Simulation summary

* Nb3Se5Cl7 [#11], r2SCAN+rVV10 optimized structure: r²SCAN0 calculated band gap 3.0 eV [measured: band gap 1.49 eV (monoclinic, 300 K)]
* CoFe2O4 [Imma]: r²SCAN0 (remark: in the model cell's axes, which needn't be the real crystal's) elastic constant C11 340 GPa, elastic constant C12 130 GPa, elastic constant C13 164 GPa, elastic constant C33 292 GPa, elastic constant C44 91.1 GPa, elastic constant C66 60.7 GPa
* rutile NiF2: r²SCANh isotropic shear modulus 45.0 GPa, isotropic Young's modulus 121 GPa, isotropic Poisson's ratio 0.344, elastic constant C11 151 GPa, elastic constant C12 121 GPa, elastic constant C13 99.1 GPa [measured: shear modulus 45.9 GPa, Poisson's ratio 0.331 (rutile, 300 K, Hill average from single-crystal elastic constants, ultrasonic pulse), C11 145 GPa (300 K, ultrasonic pulse superposition), C12 110.4 GPa (300 K, ultrasonic pulse superposition), C13 90.9 GPa (300 K, ultrasonic pulse superposition)]
* perovskite PrScO3: RPBE lattice constant a 5.896 Å, lattice constant b 8.195 Å, lattice constant c 5.687 Å [measured: a = 5.78, b = 8.024, c = 5.607 Å (orthorhombic perovskite, Pnma setting, powder X-ray diffraction, on the paper's own axes)]
* Cs2HgSn3S8 [#19]: HSEsol formation energy -0.7 eV per atom
* cubic BN: PBEsol (remark: of the electrons alone, at long wavelengths) refractive index 2.15, birefringence 0.000 [measured: refractive index 2.1 (zinc blende, 300 K, infrared); BN (hexagonal layered (hBN), P63/mmc): size of the birefringence 0.9 (single crystal, at 250 nm, optically negative, imaging spectroscopic ellipsometry)]
* Pb2Nb2O3(SeO3)4 [#15]: HSE06+D3 calculated band gap 3.9 eV [measured: Pb2Nb2O3(SeO3)4 (monoclinic): band gap 3.15 eV]
* cotunnite-type CaH2 [#62]: RPBE formation energy -0.5 eV per atom [measured: formation enthalpy -45.1 kcal/mol (orthorhombic, C29 type)]